{"compound": "PdAgSn2Al2", "space_group": "No. 187", "method": "PET-OMat-S (machine-learned potential)", "remark": "without LO-TO splitting", "highest Γ-point phonon frequency [cm-1]": 264}
{"compound": "PtCoO2 delafossite", "system": "+1.5% biaxial (11-20) strain at constant perpendicular cell length", "method": "PBEsol", "average nearest-neighbor distance [Å]": 1.930, "minimum distance from Pt to its nearest neighbors [Å]": 2.016, "distance from platinum to the furthest atom in its first coordination sphere [Å]": 2.016}
{"compound": "MgCd2ZnTe4", "space_group": "No. 82", "system": "biaxially strained by +0.5% in the (001) plane", "method": "PBE", "hole conductivity effective mass (directional harmonic mean) [m_e]": 0.221, "ΔE vs. the undeformed cell [meV per atom]": 0.170, "mean biaxial stress (tension positive) [GPa]": 0.206}
{"compound": "NaMnO2", "space_group": "No. 2", "system": "uniaxial strain ε = +1% along [001]", "method": "r2SCAN", "largest on-site spin moment [μB]": 3.222, "experiment": "unstrained NaMnO2 (P-1): ordered moment = 2.92 μB (for Mn, neutron powder diffraction)"}
{"compound": "Ta2Se3Te", "space_group": "No. 156", "method": "LDA", "mean density of states in a window of roughly ±0.4 eV centred on E_F [states/eV per atom]": 0.582}
{"compound": "Sn6PbSi3", "space_group": "No. 8", "method": "PBE", "calculated band gap E_g [eV]": 0.00}
{"compound": "GaB5N5As", "space_group": "No. 156", "method": "LDA", "mean density of states in a window of roughly ±0.4 eV centred on E_F [states/eV per atom]": 0.280}
{"compound": "Mg4Se3S", "space_group": "Pm-3m", "method": "MACE-MPA-0 (machine-learned potential)", "polycrystalline longitudinal elastic wave velocity v_l [km/s]": 5.665, "speed of sound (shear waves, polycrystal) [km/s]": 3.397, "Θ_D (elastic) [K]": 411.6}
{"compound": "L12 Fe3Pt", "space_group": "No. 221", "method": "rSCAN", "calculated band gap E_g [eV]": 0.00}
{"compound": "Ru3Ni", "space_group": "No. 47", "method": "PBEsol", "cell length a [Å]": 2.641, "b-axis length [Å]": 3.706, "lattice constant c [Å]": 5.183, "volumetric mass density [g/cm^3]": 11.85, "average nearest-neighbor distance [Å]": 2.553, "minimum distance from Ni to its nearest neighbors [Å]": 2.592}
{"compound": "beta-Si3N4", "system": "uniaxial strain ε = +1% along [11-20]", "method": "PBE0@PBE", "calculated direct gap E_g,dir [eV]": 6.685, "experiment": "unstrained Si3N4 (γ, spinel, Fd-3m): band gap = 5.05 eV (direct)"}
{"compound": "In2PAs", "space_group": "No. 115", "method": "PBE+D3(BJ)", "volume per atom [Å³/atom]": 27.0}
{"compound": "WTiO4", "space_group": "No. 65", "method": "r2SCAN", "mean density of states in a window of roughly ±0.2 eV centred on E_F [states/eV per atom]": 0.631}
{"compound": "LaYLu2O6", "space_group": "No. 6", "system": "uniaxial strain ε = -1% along [100]", "method": "PBEsol", "volume per atom [Å³/atom]": 13.6}
{"compound": "KLaSn2S6", "space_group": "P4/mmm", "method": "PW91", "calculated band gap E_g [eV]": 0.00}
{"compound": "layered LiCoO2", "space_group": "No. 166", "system": "uniaxial strain ε = +4.5% along [0001]", "method": "PBEsol", "volume per atom [Å³/atom]": 8.1, "experiment": "unstrained LiCoO2 (R-3m): volume = 8.06 Å³/atom (diffraction)"}
{"compound": "Ga2Al2AsSb3", "space_group": "No. 115", "method": "PBEsol", "bulk modulus B [GPa]": 56}
{"compound": "Hf2ZrS6", "space_group": "No. 164", "method": "PBE+D3(BJ)", "cell length a [Å]": 3.611, "lattice constant c [Å]": 17.23, "volumetric mass density [g/cm^3]": 5.470, "average nearest-neighbor distance [Å]": 2.543, "minimum distance from Hf to its nearest neighbors [Å]": 2.538, "distance from hafnium to the furthest atom in its first coordination sphere [Å]": 2.538}
{"compound": "Sc2In3Al2N7", "space_group": "No. 160", "system": "uniaxial strain ε = +0.5% along [0001]", "method": "PET-OMat-S (machine-learned potential)", "volume per atom [Å³/atom]": 11.3}
{"compound": "Zr2Al", "space_group": "No. 140", "system": "biaxially strained by +1.6% in the (001) plane", "method": "LDA", "mean density of states in a window of roughly ±0.2 eV centred on E_F [states/eV per atom]": 1.061}
{"compound": "Ge2Si", "space_group": "No. 44", "method": "PBE", "G_VRH [GPa]": 53.03, "aggregate Young's modulus Y (VRH) [GPa]": 126.7}
{"compound": "MgHgS2", "space_group": "No. 123", "method": "r2SCAN", "bulk modulus B [GPa]": 79}
{"compound": "PbSrHfSnO6", "space_group": "No. 47", "system": "at 6 GPa", "method": "MACE-MPA-0 (machine-learned potential)", "volume per atom [Å³/atom]": 13.6}
{"compound": "IrAgCd4Al2", "space_group": "No. 160", "method": "LAK", "mean density of states in a window of roughly ±0.2 eV centred on E_F [states/eV per atom]": 0.342}
{"compound": "SrCaZr2O6", "space_group": "No. 123", "system": "lattice parameters set to BaCaZr2O6 values", "method": "PBE", "remark": "doubtful", "hole conductivity effective mass (directional harmonic mean) [m_e]": 1.315}
{"compound": "Sb3Al3P5As", "space_group": "No. 25", "method": "r2SCAN", "mean density of states in a window of roughly ±0.4 eV centred on E_F [states/eV per atom]": 0.354}
{"compound": "KInF4", "space_group": "No. 140", "method": "SevenNet-0 (machine-learned potential)", "remark": "doubtful", "bulk modulus B [GPa]": 71}
{"compound": "WTi3S3Se5", "space_group": "No. 6", "method": "r2SCAN+rVV10", "mean density of states in a window of roughly ±0.4 eV centred on E_F [states/eV per atom]": 0.433}
{"compound": "CsS2", "space_group": "I4/mmm", "method": "PBEsol", "remark": "without LO-TO splitting", "highest Γ-point phonon frequency [cm-1]": 595}
{"compound": "Cu2InAlTe4", "space_group": "No. 82", "system": "uniaxial strain ε = -1.2% along [110]", "method": "PBEsol", "mean strain normal to the load axis [%]": 0.370}
{"compound": "HfZrTi2O8", "space_group": "No. 21", "system": "uniaxial strain ε = +1.5% along [010]", "method": "r2SCAN", "volume per atom [Å³/atom]": 12.9}
{"compound": "rutile SnO2", "system": "biaxially strained by -1% in the (001) plane", "method": "PBE+D3(BJ)", "min. optical phonon freq. at Γ (imag. as negative) [cm-1]": 68.06}